Calculated properties

We ran optB86b-vdW on filled skutterudite CeFe4P12 in Im-3 and found that its isotropic shear modulus is 136 GPa, its isotropic Young's modulus is 320 GPa, its isotropic Poisson's ratio is 0.174, its elastic constant C11 is 361 GPa, its elastic constant C12 is 65.4 GPa and its elastic constant C13 is 65.4 GPa. Measurements on LiMgVO4 (Cmcm) find a volume of 10.80 Å³/atom (293 K, diffraction). We ran r2SCAN+D4 on LiMgVO4 in Cmcm and found that its volume is 10.6 Å³/atom. When LiGaSe2 (Pna21) is measured, the band gap is 3.57 eV. When beta-NaFeO2-type LiGaSe2 is calculated with DFT (LDA), the calculated band gap is 2.19 eV. When Na2Mg(CO3)2 in R-3 is calculated with PBE0, the elastic constant C33 is 98.7 GPa, the elastic constant C44 is 22.0 GPa and the elastic constant C66 is 65.7 GPa. When TiOCl (Pmmn) is measured, b = 3.776 Å (295 K, powder X-ray Rietveld refinement, on the paper's own axes). When TiOCl in Pmmn is calculated with DFT-r2SCAN, the lattice constant b is 3.768 Å and the lattice constant c is 8.305 Å. When CsAuBr3 (I4/mmm) is measured, the optical gap is 1.6 eV (distorted perovskite, optical reflectivity). We ran r2SCAN0 on mixed-valence perovskite CsAuBr3 and found that its calculated band gap is 2.15 eV. We ran DFT-r2SCAN on t-Na3SbS4 (remark: the highest of several in any direction) and found that its LO phonon at Γ is 402 cm⁻¹. In experiments on LiClO4 (Pnma), the volume is 12.05 Å³/atom (diffraction). When LiClO4 in Pnma is calculated with rev-vdW-DF2, the volume is 11.9 Å³/atom. Measurements on CaTa2O6 (Pnma) find a volume of 12.41 Å³/atom (diffraction). When CaTa2O6 in Pnma is calculated with RPBE, the volume is 13.1 Å³/atom. In the lab, MgI2 (P-3m1) shows a = 4.14, c = 6.9 Å (CdI2 type). When CdI2-type MgI2 is calculated with vdW-DF3-opt2, the lattice constant a is 4.152 Å and the lattice constant c is 6.801 Å. Experimentally, MnF2 (P42/mnm) has a highest zone-centre phonon of 476 cm⁻¹ (polarized Raman scattering at room temperature). We ran r2SCAN+rVV10 on rutile MnF2 (remark: without LO-TO splitting) and found that its highest zone-center phonon frequency is 484 cm-1. In the lab, VO (Fm-3m) shows a volume of 8.74 Å³/atom (diffraction). We ran DFT-PBE on cubic VO and found that its volume is 9.5 Å³/atom.